formula & space group & case & method & remark & volume per atom [Å3/atom] & experiment \\
\hline
HfMn6Sn6 & P6/mmm & - & PET-OMat-S (machine-learned potential) & - & 17.5 & - \\
TaMoS$_{4}$ & P$\bar{6}$m2, #187 & - & PBE+D3(BJ) & - & 18.0 & - \\
SrAl4 & I4/mmm & - & DFT-r2SCAN & - & 22.2 & - \\
Pt$_{3}$PdGeSi$_{3}$ & Pm, #6 & +1% (010) biaxial strain & SCAN & - & 15.1 & - \\
B20 manganese monosilicide & - & - & rSCAN & doubtful & 11.8 & volume 11.82 Å³/atom (diffraction) \\
CaCNSb & R3m, #160 & at 1 GPa & DFT-PBEsol & - & 21.8 & - \\
HfZr2TiN4 & Pmm2 & -1% biaxial strain in the (001) plane & DFT-PBEsol & - & 10.9 & - \\
Mg$_{2}$ZnO$_{3}$ & P$\bar{3}$m1, #164 & uniaxial strain ε = +0.8% along [0001] & DFT-r2SCAN & - & 9.5 & - \\
CuSn & P6/mmm, #191 & -1.2% (0001) biaxial strain & r²SCAN+rVV10 & - & 18.8 & unstrained CuSn (P63/mmc): volume 19.33 Å³/atom (diffraction) \\
ordered In$_{0.25}$Al$_{0.5}$Ga$_{0.25}$P$_{0.25}$As$_{0.75}$ & Pm, #6 & +1% (001) biaxial strain & DFT-PBEsol & - & 23.7 & - \\
nickel (Ni) & - & uniaxial strain ε = -2.25% along [110] & PET-OMat-S (machine-learned potential) & - & 10.7 & unstrained Ni (Fm-3m): volume 10.94 Å³/atom (diffraction) \\
Nb$_{2}$B & I4/mcm, #140 & - & DFT-PBEsol & - & 13.4 & - \\
cubic perovskite BaMoO$_{3}$ & - & at 5 GPa & PET-MAD-S 1.6 (machine-learned potential) & - & 12.8 & - \\
2H-CuScO2 & P63/mmc & - & DFT-PBE & - & 13.1 & volume 12.77 Å³/atom (50 K, diffraction) \\
L10 PtFe & - & at 3 GPa & DFT-PBEsol & - & 13.4 & PtFe (P4/mmm) at ambient pressure: volume 13.80 Å³/atom (diffraction) \\
Co4InTl & P-6m2 & - & CHGNet 0.3.0 (machine-learned potential) & - & 14.6 & - \\